Computed values

| compound | symmetry | system | method | result | lab value |
|---|---|---|---|---|---|
| TlSbSe₂ | Cm | - | HSE | calculated smallest direct gap 0.75 eV | TlSbSe2 (monoclinic, P21): band gap = 0.82 eV (single crystal) |
| K4Hf3Se14 | C2/c | - | r²SCAN+rVV10 | pressure derivative of the average refractive index (dn/dP) 77.55 10⁻³ per GPa; largest stress-optical coefficient 82.5 per TPa; maximum acousto-optic figure of merit M_2 for longitudinal waves 253.98 10⁻¹⁵ s³/kg; max. Brillouin FOM (n⁷p²/ρv) 2684.3 10⁻⁹ m² s/kg | - |
| calcite-type InBO3 | R-3c | - | a calculation of effective masses (r²SCAN on HSE06's structure, without spin-orbit coupling) | average effective mass of holes 1.76 mₑ; conduction-band density of states effective mass 0.46 mₑ; lightest principal electron mass 0.40 mₑ; electron effective mass in the heaviest direction 0.64 mₑ; energy of the next band above the CBM at the same k-point, relative to the CBM 3.56 eV; valence-band DOS effective mass 6.50 mₑ | - |
| CaMg2N2 | P-3m1 | - | r²SCAN, of the electrons alone, at long wavelengths | refractive index 2.276; refractive index anisotropy (Δn) 0.095 | - |
| UTeO₅ | Ama2 | - | r²SCAN+rVV10 | theoretical density 6.25 g/cc; cohesive energy 5.57 eV/atom | UTeO5 (schmitterite): density = 6.88 g/cm³ |
| Rh₆NbSi₄ | P6̄m2 | - | r²SCAN | V/N 13.9 Å³/atom | - |
| Zn2Al3Sb3Te2 | C2 | - | HSE | calculated band gap 2.10 eV | - |
| ThIrSi | I41md | - | r²SCAN | V/N 21.0 Å³/atom | - |
| Cu₂BaSb₂ | I4/mmm | - | r²SCAN | minimum optical phonon frequency at q = 0 -67 cm⁻¹; maximum phonon frequency ω_max at the Gamma point (no NAC) 161 cm⁻¹ | - |
| ThH₂Br₂ | P6₃mc | - | HSE | calculated band gap 3.68 eV | - |
| HfSc₃Se₅ | Cm | - | r²SCAN+rVV10 | theoretical density 6.07 g/cc; cohesive energy 5.42 eV/atom; total DOS at the Fermi energy 0.395 per eV per atom | - |
| RuPdAs₂S₂ | P2₁ | - | derived from perturbation theory for the dielectric response (r²SCAN) | maximum refractive index n over all polarization directions 5.12; average Pd BEC -1.40 e | - |
| BeCsI₃ | R3m | - | r²SCAN | high-frequency dielectric constant ε_∞ (r2SCAN) 3.03 | - |
| LaGeSi | P3̄m1 | - | DFT-LDA | net magnetic moment μ 0.00 Bohr magnetons per atom | - |
| AgPtY₂ | Fm3̄m | wavelength: 633, thickness: 10 | PBEsol, from the optical spectrum | free-carrier plasma frequency ω_p 5.13 eV | - |
| Y₂NaPS₂ | P3̄m1 | - | r²SCAN | calculated band gap 1.11 eV | - |
| CaCuBO3 | P21/m | - | r²SCAN+rVV10 | net magnetic moment μ 0.00 Bohr magnetons per atom | - |
| Li13Sn5 | P-3m1 | - | r²SCAN | theoretical density 3.51 g/cc; ΔE vs. competing phases -1 meV per atom; cohesive energy 2.48 eV/atom; total DOS at the Fermi energy 0.17 per eV per atom | density = 3.46 g/cm³ |
| Os₄TcSc₃ | Im3̄m | - | GGA-PBEsol | formation energy per atom -0.20 eV/atom | - |
| AuPdLi₂ | I4/mmm | - | r²SCAN | formation energy per atom -0.51 eV/atom | - |
| RhPS | P213 | - | r²SCAN+rVV10, averaged at 300 K | average effective mass of holes 0.45 mₑ | - |
| antiperovskite Mg₃AsN | Pm3̄m | - | r²SCAN | theoretical density 3.60 g/cc | - |
| CuYSe₂ | P3m1 | element: Cu | PET-OMAD, harmonic (on a structure that the potential relaxed and DFT didn't) | MLIP-predicted lowest ω_opt(Γ) (< 0 if imaginary) 86 cm⁻¹; MLIP highest zone-center phonon frequency without the non-analytical correction 221 cm⁻¹; lowest phonon frequency at cell-doubling wavevectors from a machine-learning potential (negative if imaginary) 35 cm⁻¹; MLIP minimum phonon frequency ω_min (negative if imaginary, otherwise 0) 0 cm⁻¹; highest phonon frequency from a machine-learned interatomic potential 244 cm⁻¹; average phonon frequency from a machine-learning interatomic potential 139 cm⁻¹ | - |
| BaCu2Se2 | Pnma | - | r²SCAN | high-frequency dielectric constant 9.00; minimum optical phonon frequency at q = 0 47 cm⁻¹; max. Gamma-point phonon frequency (incl. LO/TO splitting) 196 cm⁻¹ | - |
| Fe2IrGe | F-43m | - | r²SCAN | net magnetic moment μ 1.40 Bohr magnetons per atom | - |
| Bi₂PbSi₂O₈ | R3̄m | - | HSE | calculated smallest direct gap 3.01 eV | - |
| LiBe₂BO₃F₂ | R32 | - | r²SCAN+rVV10 | V/N 14.3 Å³/atom | - |
| Cd₅Se₄I₂ | P3̄m1 | - | optB86b-vdW | theoretical density 5.41 g/cc; ΔE vs. competing phases 161 meV per atom; total DOS at the Fermi energy 0.29 per eV per atom | - |
| CaLiCl₃ | R3c | - | r²SCAN+rVV10 | minimum optical vibrational frequency 83 cm⁻¹; wavenumber span over which the real part of the dielectric function ε_1 is negative, within 30 to 330 cm⁻¹ 84 cm⁻¹ | - |
| As₂O₃ | Pc | - | r²SCAN+rVV10 | V/N 16.1 Å³/atom | As2O3 (P21/c): volume = 15.41 Å³/atom (diffraction) |
| Ca₃GeN | Pm3̄m | - | r²SCAN+rVV10 | V/N 21.8 Å³/atom | volume = 21.53 Å³/atom (diffraction) |
| Pb₂BaIF₅ | P4/nmm | - | r²SCAN | high-frequency dielectric constant 3.83; minimum optical vibrational frequency 33 cm⁻¹; frequency of the highest phonon mode 373 cm⁻¹ | - |